Compound	Symmetry	Case	Theory	Result	experiment
Al8 As1 P7	R3m, #160	-	GFN1-xTB (tight binding)	V/N 21 Å3/atom	-
Nb1 Se2 Te6 W3	Pm, #6	-	rev-vdW-DF2	V/N 26 Å3/atom	-
weberite-type Y3TaO7	C222_1, #20	-	optB88-vdW	directionally averaged hole effective mass (harmonic mean) 1.873 m_e	-
In2 N5 Sc2 Y1	Imm2, #44	-1% equibiaxial strain in (001)	PBEsol	directionally averaged hole effective mass (harmonic mean) 0.375 m_e	-
hexagonal diamond elemental silicon	-	+2.4% equibiaxial strain in (0001)	r2SCAN	V/N 21 Å3/atom	unstrained Si (Fd-3m): volume = 20.02 Å³/atom (298 K, diffraction)
Ge1 Mo1 Pd1	P-62m, #189	-	r2SCAN	density of states within about 0.2 eV of the Fermi energy 0.801 states/eV per atom	-
Cu3 Ni1	Pm-3m, #221	at the lattice parameters of PtCu3	CHGNet 0.3.0 (machine-learned potential)	softest optical mode frequency at q = 0 (negative if unstable) 86.23 1/cm	-
K1 Mg7	P-6m2, #187	-	PBEsol	density of states within about 0.2 eV of the Fermi energy 0.481 states/eV per atom	-
Al1 As8 B7	Imm2, #44	-	r2SCAN+rVV10	directionally averaged hole effective mass (harmonic mean) 0.673 m_e	-
O5 Pb1 W1	Pm, #6	-	PET-MAD-S 1.6 (machine-learned potential)	softest optical mode frequency at q = 0 (negative if unstable) -198.0 1/cm	-
3C-carborundum	-	-	PBE	energy per atom referenced to the P3m1 structure 0.39 meV per atom	-
monoclinic zirconium oxide	-	[010]–[001] shear strain: +3.6%	rigid-ion Morse (force field)	energy relative to the unstrained structure 7.203 meV per atom; shearing stress 5.419 GPa	-
Pb2SeTe	R-3m	-	PBE	a 4.510 Å; unit-cell edge length c 22.10 Å; density 7.947 g/cc; mean nearest-neighbour (NN) spacing 3.157 Å	-
chromium difluoride (CrF2)	P2_1/c, #14	(100) plane strained biaxially by +2.4%, remaining dimensions unchanged	r2SCAN+rVV10	magnetization M 1.3 μ_B/atom	-
Hf1 Pt1 S2 Se2	P3m1, #156	uniaxial strain ∥ [1-100]: -1%	r2SCAN+D3(BJ)	avg. transverse strain εT 0.268 %	-
aluminium tantalate (AlTaO4)	P-42_1m, #113	at the lattice parameters of AlVO4	PBEsol	mean nearest-neighbour (NN) spacing 1.851 Å; Ta-site bond length averaged over the 6 nearest neighbours 1.948 Å	-